{"compound": "C18H22P2O4", "space_group": "P-1", "method": "HSE06+D3", "volume [Å³ per atom]": 10.0}
{"compound": "SrAg4Zn", "space_group": "P-6m2", "system": "+3% biaxial strain parallel to (0001)", "method": "GGA-PBEsol", "volume [Å³ per atom]": 21.1}
{"compound": "Ba2CoOsO6", "space_group": "Fm-3m", "method": "BEEF-vdW", "remark": "not the ground state", "volume [Å³ per atom]": 13.5}
{"compound": "epsilon-niobium mononitride", "system": "at a pressure of 6 GPa", "measured": "NbN (Fm-3m) at ambient pressure: volume 10.57 Å³/atom (diffraction)", "method": "TM", "volume [Å³ per atom]": 10.6}
{"compound": "CaPdGa", "space_group": "P21/c", "system": "+1% biaxial strain parallel to (100)", "method": "r²SCAN", "volume [Å³ per atom]": 20.9}
{"compound": "W2MnPd9", "space_group": "P4/mmm", "method": "r²SCAN+rVV10", "volume [Å³ per atom]": 14.8}
{"compound": "Nb2Ir3Co3", "space_group": "P-6m2", "method": "GGA-PBEsol", "volume [Å³ per atom]": 13.3}
{"compound": "ZrSn2S4Se2", "space_group": "Cm", "method": "rev-vdW-DF2", "volume [Å³ per atom]": 24.3}
{"compound": "SrRhCoSnSi", "space_group": "Imm2", "method": "GGA-PBEsol", "volume [Å³ per atom]": 18.9}
{"compound": "ordered Sn0.75Ge0.25Se", "space_group": "R3m", "system": "uniaxial strain ε = +1% along [0001]", "method": "r²SCAN", "volume [Å³ per atom]": 27.2}
{"compound": "Sc2AlSb", "space_group": "Cmcm", "method": "r²SCAN+SOC", "volume [Å³ per atom]": 23.6}
{"compound": "CsCdSbP2", "space_group": "C2/m", "method": "r²SCAN", "volume [Å³ per atom]": 30.9}
{"compound": "Mg2VSb3", "space_group": "Cmcm", "method": "r²SCAN", "remark": "doubtful: a missing or small moment may come from starting with too little spin, or none", "volume [Å³ per atom]": 26.9}
{"compound": "RbLiCuAs", "space_group": "P21/m", "system": "+2% biaxial strain parallel to (001)", "method": "SevenNet-l3i5 (machine-learned potential)", "volume [Å³ per atom]": 26.8}
{"compound": "Ti2Mo5", "space_group": "C2/m", "method": "PET-OMAD-S (machine-learned potential)", "volume [Å³ per atom]": 15.3}
{"compound": "Ag12CuAu", "space_group": "Cmmm", "system": "uniaxial strain ε = -0.5% along [100]", "method": "SevenNet-l3i5 (machine-learned potential)", "volume [Å³ per atom]": 17.6}
{"compound": "hexagonal nickel nitride", "system": "uniaxial strain ε = +1% along [1-100]", "method": "r²SCAN", "volume [Å³ per atom]": 9.6}
{"compound": "Y2TiMoCSi2", "space_group": "Cm", "method": "HSE", "volume [Å³ per atom]": 17.7}
{"compound": "Fe9Al2Ga", "space_group": "P-3m1", "method": "GGA-PBEsol", "volume [Å³ per atom]": 11.7}
{"compound": "Ba2Au6In", "space_group": "Fm-3m", "method": "r²SCAN", "volume [Å³ per atom]": 25.4}
{"compound": "HfZrPt2Pd4", "space_group": "P4/mmm", "system": "-1.6% biaxial strain in the (110) plane", "method": "r²SCAN", "volume [Å³ per atom]": 15.7}
{"compound": "HfIrCuIn", "space_group": "F-43m", "method": "WC", "volume [Å³ per atom]": 16.5}
{"compound": "MgCd5ZnTe7", "space_group": "R3m", "method": "PET-OMAD-S (machine-learned potential)", "volume [Å³ per atom]": 33.2}
{"compound": "BiNi2GaO6", "space_group": "R3", "system": "-2.4% biaxial strain parallel to (11-20)", "method": "MACE-MPA-0 (machine-learned potential)", "volume [Å³ per atom]": 10.9}